DFT results

(001) ordered NiGe0.5Si0.5 surface [P2_1], 9.1 Å thin film | LDA | electron work function 4.8 eV
NbSe2 [P6_3/mmc], free-standing 2D crystal, N = 4 layers | PBE+D3(BJ) | electron work function 5.6 eV [experiment: NbSe2 (P63/mmc): work function 5.9 eV]
(010) ordered Hf0.5Zr0.5In surface [P2_1/m], 10.2 Å thin film | LDA | electron work function 4.1 eV
PtTaHfSe6, point defect S_{Se} (next to 1 Hf and 2 Ta) in a sheet, 1 in every 18 substituted | r2SCAN | electron work function 4.6 eV
Ca2Sn [Pnma], (001) surface, 14.4 Å film | rev-vdW-DF2 | electron work function 3.3 eV
(111) fluorite-type In2Pt surface, 11.0 Å thin film | PBEsol | electron work function 4.1 eV
(100) Pd2LaAs2 surface [I4/mmm], 8.5 Å thin film | PBE | electron work function 3.8 eV
(100) SnCuAg2 surface [P2_1/m], 9.8 Å thin film | PBEsol | electron work function 4.5 eV